When Fe2SiO4 in Pnma is calculated with revPBE, the volume is 11.3 Å^3/atom. Experiment gives it a volume of 10.94 Å³/atom (153 K, diffraction).
We ran vdW-DF3-opt2 on Bi4Ge3O12 in I-43d and found that its volume is 15.4 Å^3/atom. Experiment gives Bi4Ge3O12 (I-43d) a volume of 15.22 Å³/atom (diffraction).
When olivine-type NiLiPO4 is calculated with AM05, the volume is 9.7 Å^3/atom. Measurements on it find a volume of 9.81 Å³/atom (diffraction).
We ran DFT (LDA) on livingstonite (HgSb4S8) and found that its volume is 22.3 Å^3/atom. When it is measured, the volume is 24.64 Å³/atom (diffraction).
When L12 Rh3Th is calculated with BEEF-vdW, the volume is 17.9 Å^3/atom. Measurements on it find a volume of 17.82 Å³/atom (diffraction).
When SiI4 in Pa-3 is calculated with rVV10, the volume is 41.1 Å^3/atom. Experimentally, it has a volume of 42.98 Å³/atom (diffraction).
When CdCs2Ge3Se8 in P212121, orthorhombic is calculated with MS2, the volume is 33.2 Å^3/atom. Experiment gives it a volume of 31.10 Å³/atom (293 K, diffraction).
When jadarite (LiNaHSiB3O8) is calculated with r2SCAN+rVV10, the volume is 9.7 Å^3/atom. As measured, it has a volume of 9.90 Å³/atom (298 K, diffraction).
When B2 ZrRu in Pm-3m is calculated with vdW-DF-cx, the volume is 17.0 Å^3/atom. Experiment gives it a volume of 17.16 Å³/atom (diffraction).
We ran BEEF-vdW on 3R-ZrCl2 in R3m and found that its volume is 23.0 Å^3/atom. Measurements on it find a volume of 21.33 Å³/atom (diffraction).
We ran SCAN on α-MoMnO4 and found that its volume is 14.0 Å^3/atom. As measured, it has a volume of 14.23 Å³/atom (diffraction).
We ran vdW-DF3-opt2 on CsCl-type CsI in Pm-3m and found that its volume is 45.9 Å^3/atom. Experimentally, it has a volume of 47.62 Å³/atom (diffraction).
When CeNiC2 in Amm2 is calculated with revPBE, the volume is 13.3 Å^3/atom.
We ran DFT (r2SCAN) on TeI4 in I41/amd, tetragonal and found that its volume is 45.6 Å^3/atom.
When C in Fd-3m, cubic is calculated with r2SCAN+D4, the volume is 5.6 Å^3/atom. As measured, C (Fd-3m) has a volume of 5.67 Å³/atom (diffraction).
We ran PBE+D3 on MgZn2-type Os2Sc and found that its volume is 16.4 Å^3/atom.
When cesium yttrium mercury selenide (CsYHgSe3) in Cmcm, orthorhombic is calculated with RPBE, the volume is 35.0 Å^3/atom. In experiments on it, the volume is 30.65 Å³/atom (153 K, diffraction).
We ran r2SCAN, at 300 K with vibrations on triclinic WCuO4 and found that its volume is 11.2 Å^3/atom. In experiments on it, the volume is 11.02 Å³/atom (diffraction).
We ran DFT-PBE on manganese tantalum oxide (Mn3Ta2O8) in I41/a, tetragonal and found that its volume is 12.3 Å^3/atom. Experimentally, it has a volume of 11.81 Å³/atom (100 K, diffraction).
When AlB2-type LuB2 is calculated with vdW-DF2, the volume is 11.6 Å^3/atom. In the lab, it shows a volume of 11.26 Å³/atom (diffraction).
We ran optB88-vdW on antifluorite Na2Te and found that its volume is 32.1 Å^3/atom. Experiment gives it a volume of 32.60 Å³/atom (diffraction).
We ran DFT (r2SCAN) on monoclinic WO2 and found that its volume is 11.1 Å^3/atom. In experiments on WO2 (P21/c), the volume is 11.09 Å³/atom (diffraction).
When LiBaF3 in Pm-3m is calculated with r2SCAN+D4, the volume is 12.5 Å^3/atom.
We ran revPBE on Ru2Ge3 in P-4c2 and found that its volume is 15.8 Å^3/atom. In the lab, it shows a volume of 14.76 Å³/atom (diffraction).